Computed values

Q: What does DFT (r2SCAN) give for a (1 1 0)-oriented rock salt ZnO surface (10.7 Å slab)?
A: The calculated direct gap E_g,dir is 0.361 eV.
Experiment gives bulk ZnO (P63mc) a band gap of 3.2 eV (bulk).

Task: estimate the rev-vdW-DF2 result for Na9CdAg17 (P-62m).
Answer: density of electronic states g(E) within roughly 0.4 eV on either side of the Fermi level 0.264 states/eV per atom

Q: What does PBE+D3(BJ) give for In3GaSe3S (Pm)?
A: The calculated density is 5.203 g/cc, the average distance from each atom to its closest neighbor is 2.542 Å, the lattice parameter a is 6.813 Å, the b is 3.927 Å, the lattice parameter c is 8.467 Å and the lattice parameter β (conventional cell) is 105.7 °.

Q: What does DFT (PBE) give for Mg3Cd3Se4S2 (Cm)?
A: The formation energy from the elements is -1.0 eV atom⁻¹.

Q: What does DFT (r2SCAN) give for a Ta_Nb center in NbSi2 (P3_112) (1 of 9 replaced)?
A: The substitution energy is 0.2 eV.

Q: What does MACE-MPA-0 (machine-learned potential) give for a Sb_W center in WTaSe3Te (P3m1) (1 of 4 replaced) (remark: doubtful: it includes the strain energy of another functional's geometry)?
A: The substitution energy is 2.7 eV.

Q: What does HSE06@PBE give for a 2D sheet of orthorhombic GeSe (number of layers: 4)?
A: The calculated direct gap E_g,dir is 1.409 eV.
Measurements on GeSe (Pnma) find a smallest direct gap of 1.52 eV (nanostructure, 4 layers, diffuse reflectance).

Q: What does hybrid DFT (HSE06) give for a sheet of HfSn3Se2S6?
A: The calculated band gap E_g is 1.4 eV.